First-principles data

## beta-ZrBaF<sub>6</sub>
SCAN+rVV10 results
average volume per atom: 14.6 A^3/atom
measured: volume = 15.02 Å³/atom (293 K, diffraction)